Compound; Space group; Method; Remark; Result; measured
Ca4 Rh1 Sn1; C2/c, No. 15; r2SCAN+rVV10; the magnetic order is undecided; "highest magnetic moment on any atom 0.02 μ_B; saturation magnetisation μ_0M_s 0.02 T; magnitude of the spin polarisation of the Fermi-level density of states 8 %"; -
Ge2VO6; C2/c; r2SCAN+U; -; "highest magnetic moment on any atom 0.80 μ_B; saturation magnetisation μ_0M_s 0.10 T; lowest energy among non-FM spin configurations, referenced to FM 1 meV per magnetic atom"; -
Co17 Ni12; I4̄3m, No. 217; r2SCAN; -; "highest magnetic moment on any atom 2.04 μ_B; saturation magnetisation μ_0M_s 1.48 T; magnitude of the spin polarisation of the Fermi-level density of states 72 %; lowest energy among non-FM spin configurations, referenced to FM 32 meV per magnetic atom"; -
Mn2 Pt9 Sc1; P4/mmm, No. 123; r2SCAN; the magnetic order is undecided; "highest magnetic moment on any atom 4.07 μ_B; saturation magnetisation μ_0M_s 0.58 T; magnitude of the spin polarisation of the Fermi-level density of states 19 %; lowest energy among non-FM spin configurations, referenced to FM 4 meV per magnetic atom"; -
Li4MnW3O12; P1; r2SCAN+U; -; "highest magnetic moment on any atom 4.06 μ_B; saturation magnetisation μ_0M_s 0.00 T; lowest energy among non-FM spin configurations, referenced to FM -4 meV per magnetic atom"; -
Co1 Rh4; R3̄m, No. 166; r2SCAN; -; "highest magnetic moment on any atom 2.16 μ_B; saturation magnetisation μ_0M_s 0.42 T; magnitude of the spin polarisation of the Fermi-level density of states 17 %; lowest energy among non-FM spin configurations, referenced to FM 8 meV per magnetic atom"; -
Li4 O5 Ta1; I4/m, No. 87; PBEsol; -; "highest magnetic moment on any atom 0.22 μ_B; saturation magnetisation μ_0M_s 0.13 T; magnitude of the spin polarisation of the Fermi-level density of states 100 %; lowest energy among non-FM spin configurations, referenced to FM 9 meV per magnetic atom"; -
Ni47PtCu16; I4/mmm; r2SCAN; -; "highest magnetic moment on any atom 0.65 μ_B; saturation magnetisation μ_0M_s 0.46 T; magnitude of the spin polarisation of the Fermi-level density of states 61 %; lowest energy among non-FM spin configurations, referenced to FM 15 meV per magnetic atom"; -
CrRh5; C2/m; r2SCAN; -; "highest magnetic moment on any atom 2.79 μ_B; saturation magnetisation μ_0M_s 0.17 T; magnitude of the spin polarisation of the Fermi-level density of states 10 %; lowest energy among non-FM spin configurations, referenced to FM 12 meV per magnetic atom"; -
β-Fe₂O₃; -; r2SCAN; -; "highest magnetic moment on any atom 3.81 μ_B; saturation magnetisation μ_0M_s 0.00 T; lowest energy among non-FM spin configurations, referenced to FM -214 meV per magnetic atom"; "ordered moment 3.65 μB (for Fe, 10 K, neutron powder diffraction); Fe2O3 (maghemite (γ)): saturation magnetisation 0.54 T (298 K)"
Al1 Ti2 Zr1; Amm2, No. 38; r2SCAN; -; "highest magnetic moment on any atom 0.51 μ_B; saturation magnetisation μ_0M_s 0.00 T; magnitude of the spin polarisation of the Fermi-level density of states 0.00 %"; -
Ta2NbSe2S4; Cm; r2SCAN+D4; -; "highest magnetic moment on any atom 0.54 μ_B; saturation magnetisation μ_0M_s 0.00 T; magnitude of the spin polarisation of the Fermi-level density of states 0.00 %; lowest energy among non-FM spin configurations, referenced to FM -15 meV per magnetic atom"; -